Computed values

Q: What does SevenNet-0 (machine-learned potential) give for Ba-I?
A: The mean atomic volume is 59.5 Å³ per atom.
In experiments on Ba (Im-3m), the volume is 63.44 Å³/atom (300 K, diffraction).

Q: What does PET-MAD-S 1.6 (machine-learned potential) give for Ag2ClBr [Amm2]?
A: The mean atomic volume is 22.2 Å³ per atom.

Q: What does DFT (PBE) give for YNbO4 [Cmmm]?
A: The mean atomic volume is 13.5 Å³ per atom.
Experimentally, YNbO4 (C2/c) has a volume of 12.22 Å³/atom (diffraction).

Q: What does DFT (PBE) give for LaGa2 [P6/mmm] (+0.5% biaxial strain in the (0001) plane)?
A: The mean atomic volume is 24.3 Å³ per atom.
As measured, unstrained LaGa2 (P6/mmm) has a volume of 23.79 Å³/atom (diffraction).

Q: What does DFT (PBE) give for monoclinic CsKCr4As4 [C2/m]?
A: The mean atomic volume is 21.0 Å³ per atom.

Task: estimate the PET-MAD-S 1.6 (machine-learned potential) result for α-LiH2N [I-4].
Answer: mean atomic volume 7.8 Å³ per atom
In the lab, LiH2N (I-4) shows a volume of 8.15 Å³/atom (diffraction).

Q: What does PET-OMat-S (machine-learned potential) give for rhombohedral Zr2W2C3 [R3m] (+0.5% equibiaxial strain in (0001))?
A: The mean atomic volume is 12.9 Å³ per atom.

Task: estimate the DFT-LDA result for trigonal PtCuSn2 [P-3m1] (-1% equibiaxial strain in (0001)).
Answer: mean atomic volume 18.4 Å³ per atom

Q: What does PBE+D3(BJ) give for Re3MoS4Se4 [Pm]?
A: The mean atomic volume is 18.4 Å³ per atom.

Task: estimate the DFT (PBEsol) result for orthorhombic Rb2Pd3S4 [Fmmm].
Answer: mean atomic volume 24.2 Å³ per atom

Task: estimate the DFT (PBEsol) result for Na3LiS4 [P-6m2] (-2% uniaxial strain along [0001]).
Answer: mean atomic volume 20.2 Å³ per atom

Task: estimate the DFT (PBEsol) result for rhombohedral Sb [R-3m] (-0.75% uniaxial strain along [0001]).
Answer: mean atomic volume 29.4 Å³ per atom
Experimentally, unstrained Sb (R-3m) has a volume of 30.14 Å³/atom (diffraction).

Q: What does DFT-LDA give for hexagonal CaGa2P2 [P63/mmc] (under 2 GPa pressure)?
A: The mean atomic volume is 19.6 Å³ per atom.

Task: estimate the DFT (PBE) result for monoclinic Sn2Si2Ge3C [Cm] (+1.5% equibiaxial strain in (100)).
Answer: mean atomic volume 22.6 Å³ per atom

Q: What does DFT (PBE) give for tetragonal Ta4Ni4Si7 [I4/mmm]?
A: The mean atomic volume is 13.2 Å³ per atom.

Q: What does DFT (r2SCAN) give for monoclinic NbTi2Si2Ge [P2/m] (+3% equibiaxial strain in (001))?
A: The mean atomic volume is 16.1 Å³ per atom.

Task: estimate the DFT (PBEsol) result for orthorhombic SnGeSeTe [Pmm2].
Answer: mean atomic volume 27.3 Å³ per atom

Q: What does DFT-LDA give for Pt5NiGe2Si2 [Cm]?
A: The mean atomic volume is 14.6 Å³ per atom.

Q: What does PBE+U give for monoclinic Li2H2OS [Pm]?
A: The mean atomic volume is 11.4 Å³ per atom.

Task: estimate the PET-OMat-S (machine-learned potential) result for 3C-SiC.
Answer: mean atomic volume 10.5 Å³ per atom
Measurements on SiC (F-43m) find a volume of 10.35 Å³/atom (diffraction).

Task: estimate the DFT-LDA result for rhombohedral ScLaBiAlO6 [R3].
Answer: mean atomic volume 11.7 Å³ per atom

Q: What does MACE-MPA-0 (machine-learned potential) give for tetragonal Pb2HfTiO6 [P4mm]?
A: The mean atomic volume is 13.8 Å³ per atom.

Task: estimate the DFT (PBEsol) result for half-Heusler MgAuSn [F-43m] (under 4.5 GPa pressure).
Answer: mean atomic volume 20.9 Å³ per atom
When MgAuSn (F-43m) at ambient pressure is measured, the volume is 21.95 Å³/atom (diffraction).

Q: What does PET-OMAD-S (machine-learned potential) give for trigonal HfTiSi2C4 [P3m1] (-3% equibiaxial strain in (0001))?
A: The mean atomic volume is 11.8 Å³ per atom.

Task: estimate the PET-OMat-S (machine-learned potential) result for θ-Ni2Si [P63/mmc] (under 5 GPa pressure).
Answer: mean atomic volume 10.7 Å³ per atom
In the lab, Ni2Si (P63/mmc) at ambient pressure shows a volume of 10.22 Å³/atom (diffraction).

Q: What does DFT (PBEsol) give for tetragonal Ba3Zr2Te7 [I4/mmm]?
A: The mean atomic volume is 36.3 Å³ per atom.

Task: estimate the PET-OMAD-S (machine-learned potential) result for monoclinic ZrS2 [P21/c].
Answer: mean atomic volume 19.8 Å³ per atom

Task: estimate the PBE+D3(BJ) result for W2Se3Te [P3m1].
Answer: mean atomic volume 20.9 Å³ per atom

Task: estimate the DFT (PBE) result for Al3Ga2N5 [R-3m].
Answer: mean atomic volume 9.0 Å³ per atom

Q: What does DFT (r2SCAN) give for monoclinic GeSi5 [Cm]?
A: The mean atomic volume is 22.0 Å³ per atom.

Q: What does DFT (PBE) give for GaInAsSb [P3m1]?
A: The mean atomic volume is 29.8 Å³ per atom.

Q: What does DFT-LDA give for β-Nb2N [P-31m]?
A: The mean atomic volume is 13.0 Å³ per atom.